Computed values

formula & symmetry & case & measured & functional & remark & average volume per atom [A^3/atom] \\
\hline
Ca$_{2}$BiCl & R-3m & - & - & PET-MAD-S 1.6 (machine-learned potential) & - & 31 \\
TiNb$_{4}$ & C2/m & - & - & SG4 & - & 17 \\
Ga4As2BiP & I-4 & +1.6% biaxial strain in the (110) plane & - & PET-OMat-S (machine-learned potential) & - & 26 \\
PtAuAgIn & P4$_{2}$/mmc & - & - & SevenNet-0 (machine-learned potential) & - & 18 \\
WTiC$_{2}$ & P-6 & - & - & r2SCAN+SOC & - & 11 \\
CsCu$_{4}$P$_{3}$ & R-3m & - & - & HSE03 & - & 19 \\
RbAg$_{2}$YCl$_{6}$ & R-3 & - & - & r2SCANh+SOC & - & 32 \\
SrMgCd$_{2}$Zn$_{2}$ & P-3m1 & - & - & OFR2 & - & 22 \\
hexagonal close-packed Ti & - & (10-10) plane strained biaxially by -2.4% & unstrained Ti (P63/mmc): volume = 17.64 Å³/atom (diffraction) & TM & - & 17 \\
Ba$_{2}$TiMnSe$_{6}$ & P-3m1 & (0001) plane strained biaxially by +2.25% & - & r2SCAN meta-GGA & not the ground state & 27 \\
SrPdH$_{6}$ & R-3m & uniaxial [0001] strain of -2.25% & - & MACE-MPA-0 (machine-learned potential) & - & 10 \\
ScZr$_{3}$Al$_{2}$ & P-4m2 & - & - & AM05 & - & 21 \\